formula & symmetry & case & experiment & theory & remark & net magnetic moment μ [μB per atom] \\
\hline
VLaS₄ & No. 10 & - & - & HSE & - & 0.33 \\
K2VO3 & Cmcm & - & - & PBE+U & - & 0.17 \\
MnFeNi2 & P4/mmm & - & - & GGA-PBEsol & - & 0.00 \\
MnTe & No. 225 & - & - & GGA-PBE & not the ground state & 2.10 \\
ReTiS₄ & No. 187 & external pressure of 1.5 GPa & - & rev-vdW-DF2 & - & 0.06 \\
CrNaTe₂ & No. 166 & - & CrNaTe2 (P-3m1): saturation moment per atom 0.65 μB (single crystal, in a saturating field, 2 K, SQUID magnetometry) & r²SCAN & - & 0.75 \\
VSnSe4 & P-3m1 & +1.5% uniaxial strain along [11-20], other dimensions held & - & DFT-LDA & - & 0.19 \\
CrTiHf₂N₄ & No. 10 & +1.5% (100) biaxial strain & - & GGA-PBE & - & 0.14 \\
B2 FeCo & No. 221 & - & saturation moment per atom 2.4 μB (nearly complete atomic order) & DFT-LDA & - & 2.19 \\
CuNi & No. 166 & at the lattice parameters of TiCu & - & GGA-PBEsol & - & 0.18 \\
Cs2RuCl6 & Fm-3m & -0.75% uniaxial strain along [001] & - & GGA-PBE & - & 0.22 \\
EuGd₂O₃ & No. 44 & +4.5% uniaxial deformation along [100] & - & r²SCAN & - & 0.00 \\
Al₅Cu₃Co & No. 10 & external pressure of 6 GPa & - & r²SCAN & - & 0.16 \\
Ni₃Pd₄ & No. 166 & ↑↓↑↓ spin stacking of (11-20) planes & - & GGA-PBEsol & - & 0.00 \\
Co₃Zr₂Ba₂O₈ & No. 139 & - & - & DFT-LDA & - & 0.18 \\
Mn₂K₂CsO₄ & No. 70 & - & - & r²SCAN & - & 1.00 \\